Calculated properties

Task: estimate the PET-MAD-S 1.6 (machine-learned potential) result for orthorhombic NiZnSn8 (C222) ((100) biaxial strain, ε = -0.75%).
Answer: strain-induced change in total energy 0.623 meV/atom and mean in-plane stress (negative in compression) -0.543 GPa

Task: estimate the SevenNet-0 (machine-learned potential) result for rhombohedral Pb6SnS7 (R-3).
Answer: formation energy from the elements -0.52 eV/atom

Q: What does PBE give for rhombohedral Al4Zr3C6 (R-3m)?
A: The density of states N(E) averaged over approximately EF ± 0.4 eV is 0.154 states/eV per atom.

Q: What does PBE give for cubic Sc3BSn (Pm-3m) (remark: without LO-TO splitting)?
A: The maximum zone-center phonon frequency (no LO-TO splitting) is 477 cm-1.

Task: estimate the PBE result for monoclinic CuGaSSe (Cc).
Answer: electron effective mass 0.07 m0

Q: What does optB88-vdW give for monoclinic ordered GeS0.25Se0.5Te0.25 (Pm)?
A: The hole effective mass (harmonic mean over directions) is 0.787 m0.

Task: estimate the PBE result for orthorhombic NaLaHf2Te6 (Amm2).
Answer: formation energy from the elements -0.78 eV/atom

Q: What does SevenNet-0 (machine-learned potential) give for KIO3 (P1) (remark: doubtful)?
A: The formation energy from the elements is -1.04 eV/atom.
Experiment gives it a formation enthalpy of -510.03 kJ/mol (298 K).

Task: estimate the PBE+D3(BJ) result for rhombohedral magnesium dibromide (R-3m) (fixed MgCl2 cell).
Answer: B0 56 GPa

Q: What does PET-OMat-S (machine-learned potential) give for NbRuCo2 (P4/mmm)?
A: The formation energy from the elements is -0.13 eV/atom.

Task: estimate the optB88-vdW result for β-cobalt monoaluminide (remark: doubtful).
Answer: density of states N(E) averaged over approximately EF ± 0.4 eV 0.448 states/eV per atom

Q: What does GFN1-xTB (tight binding) give for Si2C3 (R3m) (at 3 GPa) (remark: doubtful: it relaxed to a cell whose proportions differ from the given one's by over 8%)?
A: The density of states N(E) averaged over approximately EF ± 0.2 eV is 0.173 states/eV per atom.

Q: What does PBEsol give for cubic CuNi2O4 (Fd-3m)?
A: The density of states N(E) averaged over approximately EF ± 0.4 eV is 0.677 states/eV per atom, the spin polarisation of the electronic states near the Fermi level is 40.31 %, the arithmetic mean of the Voigt and Reuss shear moduli is 45.15 GPa, the modulus of elasticity (Hill average) is 126.3 GPa, the elastic stiffness coefficient c11 is 241.5 GPa and the elastic stiffness coefficient c12 is 190.2 GPa.

Q: What does PBE give for K2Te (Fm-3m) (-0.5% biaxial strain in the (110) plane)?
A: The calculated minimum direct energy gap is 2.183 eV.

Q: What does rVV10 give for trigonal SnPBr (P3m1) (under an applied pressure of 1 GPa)?
A: The atomic volume is 26.7 Å3/atom.

Task: estimate the PBEsol result for monoclinic Sb2SeTe2 (C2/m).
Answer: minimum first-shell coordination distance d_min of Te 2.978 Å and distance from Te to its farthest first-shell neighbor 3.175 Å

Task: estimate the PBE+U result for monoclinic Sr5Co2MnO10 (Cm).
Answer: formation energy from the elements -2.43 eV/atom

Q: What does PET-OMat-S (machine-learned potential) give for orthorhombic Ti2N2O (Cmc21)?
A: The atomic volume is 16.6 Å3/atom.

Task: estimate the vdW-DF result for tetragonal SnCuS2 (P4mm) (under an applied pressure of 2 GPa).
Answer: density of states N(E) averaged over approximately EF ± 0.4 eV 0.371 states/eV per atom

Q: What does PBE give for rhombohedral Bi2PbSnO6 (R-3)?
A: The B0 is 61 GPa.

Q: What does r²SCAN give for hexagonal ScCo4Si (P-6m2) (remark: doubtful: it includes the strain energy of another functional's geometry)?
A: The formation energy from the elements is -0.32 eV/atom.

Task: estimate the PBEsol result for monoclinic Pb2P2S7 (C2).
Answer: a-axis length 11.77 Å, lattice constant b 6.126 Å, lattice parameter c 7.601 Å, crystal density 4.433 g/cm3, nearest-neighbor distance averaged over all atoms 2.186 Å and β angle of the conventional unit cell 106.7 deg

Q: What does PET-OMat-S (machine-learned potential) give for monoclinic CoRu3Si4 (Pm)?
A: The formation energy from the elements is -0.54 eV/atom.

Q: What does PBE+U give for cubic double perovskite Ba2CaMoO6 (remark: without LO-TO splitting)?
A: The maximum zone-center phonon frequency (no LO-TO splitting) is 766 cm-1.
Experimentally, it has a highest zone-centre phonon of 802 cm⁻¹ (powder, Raman).

Q: What does PBEsol give for rhombohedral ordered K0.5Li0.5NbO3 (R3) (remark: without LO-TO splitting)?
A: The maximum zone-center phonon frequency (no LO-TO splitting) is 904 cm-1.

Q: What does r²SCAN give for Sc3GaN4 (P4/mmm)?
A: The atomic volume is 11.0 Å3/atom.

Task: estimate the PBEsol result for orthorhombic PtNiGeSi (Pmn21) (shear strain of +2.25% between the [100] and [010] directions).
Answer: nearest-neighbor distance averaged over all atoms 2.361 Å, minimum first-shell coordination distance d_min of Si 2.330 Å and distance from Si to its farthest first-shell neighbor 2.861 Å

Task: estimate the PET-OMat-S (machine-learned potential) result for rhombohedral K3NaCrCl6 (R-3m).
Answer: atomic volume 30.1 Å3/atom

Q: What does MACE-MPA-0 (machine-learned potential) give for tetragonal ordered Zr0.5Ti0.5N (P4/mmm) ((001) biaxial strain, ε = +2.4%)?
A: The strain-induced change in total energy is 19.88 meV/atom and the mean in-plane stress (negative in compression) is 11.39 GPa.

Task: estimate the LAK result for a 2D form of molybdenum(IV) telluride (biaxial in-plane strain ε = +2%).
Answer: VBM depth below vacuum 5.02 eV

Task: estimate the HSE06@PBE result for tetragonal ordered Sn0.5Ge0.5O2 (I41/a).
Answer: calculated electronic band gap 2.58 eV

Task: estimate the SevenNet-l3i5 (machine-learned potential) result for tetragonal Pb2ZrNbO6 (P4mm).
Answer: atomic volume 14.6 Å3/atom